Computed values

monoclinic Ti₂ZrC (C2/m, #12) by rev-vdW-DF2 (remark: doubtful) → average Fermi velocity 2.349 10⁵ m/s
tetragonal Zr₂AgAl (I4/mmm, #139) by DFT (PBEsol) → electron-phonon resistivity at 300 K 26.8 μΩ·cm
triclinic ordered Al₀.₅Ga₁.₅Se₃ (P1, #1), at the lattice parameters of AlGa₃S₆ by DFT (PBEsol) → lowest ω_opt(Γ) (< 0 if imaginary) 47.59 cm-1
chalcopyrite zinc silicon nitride, P = 5 GPa by GW (G0W0@r2SCAN) → calculated bandgap energy 4.84 eV
Ruddlesden-Popper dibarium stannate, under uniaxial strain of -1% in the [001] direction by r2SCAN meta-GGA → V/N 16.4 A^3/atom [measured: unstrained Ba2SnO4 (I4/mmm): volume 16.17 Å³/atom (diffraction)]
emplectite CuBiS₂, P = 1.5 GPa by HISS → calculated minimum direct band gap 1.809 eV [measured: CuBiS2 (Pnma) at ambient pressure: band gap 1.65 eV (approximate value)]
orthorhombic TaTi₃Mo₄ (Pmm2, #25) by HSE06 hybrid DFT → ΔHf 0.06 eV/atom
trigonal RhPt₂Ge₂ (P3̄m1, #164) by vdW-DF3-opt1 → density of states N(E) averaged over approximately EF ± 0.2 eV 0.558 states/eV per atom
monoclinic Sr₅CaAg₄Hg₂ (C2/m, #12) by r2SCAN meta-GGA → lowest ω_opt(Γ) (< 0 if imaginary) 30.18 cm-1
tetragonal CsRbCaCl₄ (I4mm, #107) by DFT (PBEsol) → θD from the mean sound velocity 167.4 K
Zr2InAl (P4/mmm) by HISS → density of states N(E) averaged over approximately EF ± 0.2 eV 0.467 states/eV per atom, average Fermi velocity 5.594 10⁵ m/s, Hill-averaged shear modulus GH 63.88 GPa, Hill-averaged Young's modulus 159.9 GPa, elastic stiffness constant C11 192.5 GPa, elastic stiffness constant C12 70.20 GPa
MoVSe2Te2 (P3m1) by HSE03 → calculated bandgap energy 0.00 eV
orthorhombic Al₅P₂As₂Sb (Imm2, #44), P = 6 GPa by HSE06 hybrid DFT → calculated bandgap energy 1.38 eV
rhombohedral Sn₂SiSe₆ (R3̄, #148) by r2SCAN+D3(BJ) → ΔHf -0.41 eV/atom
In3Sb2 (P-3m1) by PET-MAD-S 1.6 (machine-learned potential) → ΔHf -0.05 eV/atom
tetragonal Co₂Ni₃Ag (P4/mmm, #123) by DFT (PBEsol) → calculated bandgap energy 0.00 eV
RbCsY2Se4 (P-6m2) by TM → V/N 30.8 A^3/atom
rhombohedral Mg₂Co₃As (R3̄m, #166) by DFT (PBEsol) → V/N 13.1 A^3/atom
orthorhombic GaB₄As₄Sb (Imm2, #44), at the lattice parameters of GaB₄P₄Sb by DFT (PBEsol) → lowest ω_opt(Γ) (< 0 if imaginary) 63.05 cm-1
rhombohedral Sn₄PN₇ (R3, #146) by DFT-LDA (remark: doubtful: it includes the strain energy of another functional's geometry) → ΔH_mix relative to SnN₂ (Pa3̄) and SnP₂ (Pa3̄) 118.6 meV/atom
tetragonal LaRhGe₃ (I4mm, #107) by r2SCAN+rVV10+SOC → density of states N(E) averaged over approximately EF ± 0.2 eV 0.314 states/eV per atom
Mn7Al2 (P-3m1) by DFT (PBEsol) (remark: doubtful) → polycrystalline shear wave velocity 3.856 km s⁻¹, θD from the mean sound velocity 570.9 K
hexagonal Ti₄C₂PS (P6̄m2, #187) by SevenNet-l3i5 (machine-learned potential) → bulk modulus B 172 GPa
tetragonal LaPtGa₃ (I4mm, #107) by HSE06 hybrid DFT → lowest ω_opt(Γ) (< 0 if imaginary) 69.90 cm-1
MgTe (F-43m), +4.5% shear strain between [001] and [110] by DFT (PBEsol) (remark: without LO-TO splitting) → highest phonon wavenumber at q = 0 (without LO–TO splitting) 240 cm-1 [measured: unstrained MgTe (phase not stated): zone-centre TO phonon 235 cm⁻¹ (300 K, Raman spectroscopy)]
trigonal WRe₂O₈ (P3̄m1, #164) by HSE06 hybrid DFT → calculated bandgap energy 0.00 eV
monoclinic Cs₂CaThSe₄ (P2/m, #10) by HSE06 hybrid DFT → calculated bandgap energy 2.64 eV
trigonal In₂Ga₂P₃As (P3m1, #156) by DFT (PBEsol) → V/N 23.4 A^3/atom
NaAgS (P4/nmm) by r2SCAN meta-GGA → hole eff. mass (directional harmonic avg.) 0.436 mₑ
tetragonal Ru₄NiPd₃Si₄ (I4̄2m, #121) by PET-OMat-S (machine-learned potential) (remark: doubtful: the cell is unstable against strain in DFT) → Hill-averaged shear modulus GH 36.80 GPa, Hill-averaged Young's modulus 103.5 GPa, elastic stiffness constant C11 260.4 GPa, elastic stiffness constant C12 121.7 GPa, elastic stiffness constant C13 145.7 GPa, elastic stiffness constant C33 335.0 GPa
hexagonal LaNiAs (P6₃/mmc, #194) by SevenNet-l3i5 (machine-learned potential) → lowest ω_opt(Γ) (< 0 if imaginary) 64.35 cm-1
cubic Pd₇Cu (Fm3̄m, #225) by PET-OMat-S (machine-learned potential) → V/N 14.9 A^3/atom